At the DFT-HSE06 level, Ti2RuSi2 in Immm shows a bulk modulus B of 194 GPa.
According to PET-OMat-S+D3(BJ) (machine-learned potential), In2Ga2SSe3 in Cm has a volume of 26.0 Å³/atom.
At the DFT-PBEsol level, beta-trigermanium tetranitride shows a volume of 12.4 Å³/atom.
According to DFT-HSE06, ZrIr2As2 in I4/mmm (remark: without LO-TO splitting) has a maximum zone-center phonon frequency (no LO-TO splitting) of 300 cm-1.
At the MACE-MPA-0 (machine-learned potential) level, strontium aluminosilicate (SrAl₂Si₂O₈) in P3̄ (remark: without LO-TO splitting) shows a maximum zone-center phonon frequency (no LO-TO splitting) of 1141 cm-1.
According to rVV10, PtVTe₃S in P3m1 (remark: without LO-TO splitting) has a maximum zone-center phonon frequency (no LO-TO splitting) of 216 cm-1.
According to PET-MAD-S 1.6 (machine-learned potential), NbIrSi in F4̄3m has a volume of 17.4 Å³/atom. In the lab, NbIrSi (Pnma) shows a volume of 14.76 Å³/atom (diffraction).
At the CHGNet 0.3.0 (machine-learned potential) level, Be2SSe in P-4m2 (-1.6% uniaxial strain along [110]) shows an E_strain of 0.708 meV/atom and a uniaxial stress (+ tensile, − compressive) of -0.876 GPa.
According to HSE06+BSE, SrGa₄O₇ in C2/c (+1.6% strain applied along the [001] axis) has a n_BSE(589 nm) of 1.876.
At the PET-MAD-S 1.6 (machine-learned potential) level, InGaSbAs in P4/nmm shows a formation enthalpy of -0.01 eV/atom.
At the TM level, Cd₄Hg₂STe₅ in P3m1 ((0001)-plane biaxial strain: +2%) (remark: doubtful: the gap is so narrow that the bands may be crossed or inverted) shows a calculated bandgap of 0.12 eV.
According to DFT-PBEsol, CuAu-type copper indium disulfide has a volume of 20.8 Å³/atom. In experiments on CuInS2 (I-42d), the volume is 21.04 Å³/atom (diffraction).
According to DFT-HSE06, BiGaO₃ in Cm ((001)-plane biaxial strain: +1%) has a volume of 13.3 Å³/atom.
According to DFT-PBEsol, KLiS in P4/nmm has an electron effective mass m* of 0.34 m0.
At the DFT-PBEsol level, beryllium monoxide (BeO) in P4₂/mnm ((110)-plane biaxial strain: -2%) shows a volume of 6.9 Å³/atom. As measured, unstrained BeO (P42/mnm) has a volume of 6.97 Å³/atom (diffraction).
At the DFT (LDA) level, chalcopyrite MgSnAs₂ shows a volume of 26.8 Å³/atom.
At the DD-RSH-CAM level, LiSb₃O₄Br₂ in Amm2 shows a calculated bandgap of 2.93 eV.
At the PET-OMat-S+D3(BJ) (machine-learned potential) level, In3AlP3Sb in Pmm2 (+3% biaxial strain in the (100) plane) shows an E_strain of 17.17 meV/atom and an avg. in-plane stress (+ = tension) of 3.416 GPa.
At the HISS level, D022 VPd₃ in I4/mmm ((001)-plane biaxial strain: -1%) (remark: doubtful) shows a volume of 14.9 Å³/atom. Experiment gives unstrained VPd3 (I4/mmm) a volume of 14.34 Å³/atom (diffraction).
At the rev-vdW-DF2 level, ZrTiPd in P4/nmm (+1.6% biaxial strain in the (001) plane, other dimensions held) shows a N(E) within ~0.2 eV of EF of 0.839 states/eV per atom, an E_strain of 7.838 meV/atom and an avg. in-plane stress (+ = tension) of 4.437 GPa.
According to DFT-HSE06, Zn₅CdO₆ in R32 (remark: doubtful: the cell and its end members may not have kept one structure) has a mixing enthalpy with respect to P63/mmc CdO and P63/mmc ZnO of 26.38 meV/atom.
At the DFT-r2SCAN level, B₃NP₂ in Imm2 shows a calculated direct band gap of 1.390 eV.
At the DFT-r2SCAN level, Nb₃AlC in Pm3̄m shows a formation enthalpy of -0.26 eV/atom.
At the DFT-PBEsol level, NiNbVO₆ in P1 shows a max. atomic spin moment ms of 1.506 Bohr magnetons.
At the DFT-r2SCAN level, CsYTl2I6 in R3 shows a lattice constant a of 8.727 angstrom, a cell parameter along the c axis of 23.03 angstrom, a ρ of 4.566 g/cm3, an average nearest-neighbor distance of 3.209 angstrom and an average distance from Tl to its 6 nearest neighbors of 3.519 angstrom.
At the DFT-r2SCAN level, ZnCu2SnTe3Se in Cm shows a N(E) within ~0.2 eV of EF of 0.053 states/eV per atom.
According to GAM, Ba2Sr2Cd4Si3Ge in I4mm (on the lattice of Ba2Sr2Mg4Si3Ge) has a calculated bandgap of 0.00 eV.
At the PET-MAD-S 1.6 (machine-learned potential) level, CuPt₄Al₅ in P4/m (remark: doubtful: it relaxed to a cell whose proportions differ from the given one's by over 8%) shows a shear modulus (VRH average) of 42.82 GPa, a Young's modulus (Voigt–Reuss–Hill average) of 117.4 GPa, a C11 of 219.3 GPa, a C12 of 98.06 GPa, a C13 of 134.8 GPa and a C33 of 193.1 GPa.
According to DFT-r2SCAN, ZrPtNiCu in Pmmm has a volume of 14.6 Å³/atom.
According to SevenNet-0 (machine-learned potential), Ca₃As₂P in P6̄2m (-0.75% strain applied along the [0001] axis) has a lowest optical phonon frequency at Γ (imaginary shown as negative) of 71.67 cm-1.
According to DFT (LDA), SnSeS4 in P2/m has a volume of 20.8 Å³/atom.
According to mBEEF, Ta2TiNi in P4mm has a calculated bandgap of 0.00 eV.